[PET-OMat-S (machine-learned potential)] orthorhombic ordered BaS0.2Se0.8 (Immm), +1.6% uniaxial strain along [010]: energy relative to the unstrained cell = 2.055 meV/atom, uniaxial stress, positive in tension = 1.090 GPa
[PET-OMAD-S (machine-learned potential)] orthorhombic AgInSnTi (Pmmm): bulk modulus = 91 GPa
[HISS+SOC] Fr2CuAgTiSe4 (C222) (remark: without LO-TO splitting): top optical phonon = 346 cm⁻¹
[PBEsol] trigonal Cl6CsSrTl (P312): lowest optical phonon at the zone centre (negative if imaginary) = 15.85 cm⁻¹, mean electronic relative permittivity = 2.717, long-wavelength refractive index (mean over directions) = 1.648, birefringence (extraordinary less ordinary index) = -0.084
[Stillinger-Weber (force field)] trigonal ordered ZnS0.25Se0.75 (P3m1), -0.5% biaxial strain in the (0001) plane: volume = 21.9 Å³ per atom
[PBEsol] trigonal ordered Nb2W0.5Mo0.5 (P-3m1): volume = 16.7 Å³ per atom
[PBEsol] monoclinic CsNO2 (C2) (remark: doubtful): mean electron mass = 3.91 electron masses
[PBEsol] ZrZn3 (P63/mmc): volume = 15.7 Å³ per atom
[PBEsol+D3(BJ)] rhombohedral LaLiSe2 (R-3m): calculated smallest direct gap = 2.388 eV
[PET-OMat-S (machine-learned potential)] NbBiO5 (P4/n): lowest optical phonon at the zone centre (negative if imaginary) = 40.75 cm⁻¹
[BEEF-vdW] SrPt5 (P6/mmm): volume = 19.5 Å³ per atom [experiment: volume = 18.35 Å³/atom (diffraction)]
[r2SCAN] monoclinic Ba6Ge3Pb2Sn (C2): mean distance from Sn to its 2 nearest neighbours = 2.826 Å, mean distance from Pb to its 2 nearest neighbours = 2.914 Å
[r2SCAN] K2PbI4 (C2/m): calculated smallest direct gap = 3.042 eV
[PET-OMAD-S (machine-learned potential)] B2 TiRu (Pm-3m): volume = 14.1 Å³ per atom [experiment: volume = 14.47 Å³/atom (diffraction)]
[PBEsol] IrCu (I41/amd): resistivity at 300 K = 18.0 μΩ cm
[PBEsol] fergusonite LaNbO4, +1% biaxial strain in the (010) plane: energy relative to the unstrained cell = 2.212 meV/atom, mean in-plane stress, positive in tension = 2.579 GPa